DFT results

[PET-MAD-S 1.6 (machine-learned potential)] Zr5Ti3Se8 [Cm]: bulk modulus = 100 GPa
[hybrid DFT (HSE06)] ZrTiSi₂Te₂ [P4mm] (remark: doubtful: it relaxed to a cell whose proportions differ from the given one's by over 8%): calculated band gap = 0.00 eV
[DFT (r2SCAN)] MgCu2SiS4 [Pmn21], Sc substituting for Cu, 1 in 8: net spin moment of the cell = 1.983 μB, largest spin moment on one atom = 0.657 μB
[PBEsol+DMFT] NbNi₄P₂ [P4₂/mnm]: largest lasting moment of a d shell in the paramagnet = 0.128 μB, largest instantaneous moment of a d shell = 1.745 μB, mass enhancement of the quasiparticles = 1.281
[DFT (r2SCAN)] yttrium hexaboride [Pm3̄m], fluorine substitutional on boron (F_B), substitution level 1/24: density of states within about 0.4 eV of the Fermi level = 0.127 states/eV per atom
[hybrid DFT (HSE06)] hafnium diantimonide(101) [I4/mcm], 4.5 Å slab: work function = 4.53 eV
[hybrid DFT (HSE06)] CoAsO₄ [Pnc2], neutral vacant oxygen site (Va_O) (next to 1 As and 2 Co), 48-atom cell, μi = μi(pure element): formation energy = 3.55 eV
[r2SCAN+rVV10] Si4SeS [P-1]: volume = 22.1 Å³/atom
[HSE12s+SOC] In₃SnBi(100) [C2/m], 11.4 Å slab: calculated band gap = 0.00 eV
[TM] MnFeZrSi2 [I-4m2]: density of states within about 0.4 eV of the Fermi level = 0.602 states/eV per atom, spin polarisation near the Fermi level = -18.18 %, largest spin moment on one atom = 2.415 μB
[DFT (r2SCAN)] Mg₂PdNi [P4/mmm], cadmium substitutional on magnesium (Cd_Mg), substitution level 1/16: density of states within about 0.4 eV of the Fermi level = 0.356 states/eV per atom
[HSE12s] MgCd4O5, (001) film, about 9 Å thick, with Zn for the outermost Cd: calculated band gap = 2.26 eV
[hybrid DFT (HSE06)] SnSi₅C₂Ge₄ [P1], neutral vacant silicon site (Va_Si) (site 4 of 5), 24-atom cell, μi = μi(pure element) (remark: doubtful: it includes the strain energy of another functional's geometry): formation energy = -0.30 eV
[hybrid DFT (HSE06)] CuCd2InSe4 [Cm], (010) surface, 8.4 Å film: electron affinity = 4.03 eV
[optPBE-vdW] NaAcPo₂(112̄0) [R3̄m], 12.0 Å slab: electron affinity = 3.30 eV
[hybrid DFT (HSE06)] AgSbS2 [Pnma], (100) surface, 15.4 Å film: calculated smallest direct gap = 1.570 eV; vs expt.: bulk AgSbS2 (miargyrite, monoclinic, Cc): band gap 1.72 eV (powder, diffuse reflectance spectroscopy)
[DFT (PBEsol)] Al₆Ge₅ [R3̄c], ruthenium substitutional on aluminum (Ru_Al), substitution level 1/24: calculated gap between filled and empty levels = 0.000 eV
[r2SCAN+D3(BJ)] Ti3InN2 [P63/mmc], neutral Ti vacancy (6-fold site), 48-atom cell: density of states within about 0.4 eV of the Fermi level = 0.482 states/eV per atom
[DD-RSH-CAM] InAl3P2As2 [Amm2], neutral As vacancy (next to 2 Al and 2 In), 32-atom cell (remark: doubtful: the moment doesn't fit the electron count, so bands are partly filled on this k-mesh): calculated widest gap near the Fermi level = 1.103 eV, calculated gap between filled and empty levels = 0.000 eV, net spin moment of the cell = 0.749 μB, largest spin moment on one atom = 0.071 μB
[DFT (PBEsol)] super-Cmcm indium antimonide, iridium substitutional on indium (Ir_In) (site 1 of 2), substitution level 1/12: mean distance from the doped site to its 8 nearest neighbours = 3.002 Å, change in volume per atom = -1.873 %
[hybrid DFT (HSE06)] NaAlPb₂O₆ [R3], palladium substitutional on sodium (Pd_Na), substitution level 1/4 (remark: doubtful: it includes the strain energy of another functional's geometry): substitution energy = 3.16 eV
[TM] Ag₂PbSnCl₆ [R3]: calculated widest gap near the Fermi level = 2.826 eV, calculated gap between filled and empty levels = 2.826 eV
[DFT (r2SCAN)] Li₂PbS₂Se [Cmc2₁]: volume = 24.2 Å³/atom
[hybrid DFT (HSE06)] CaPtGe(100) [Imm2], 6.5 Å slab: work function = 3.69 eV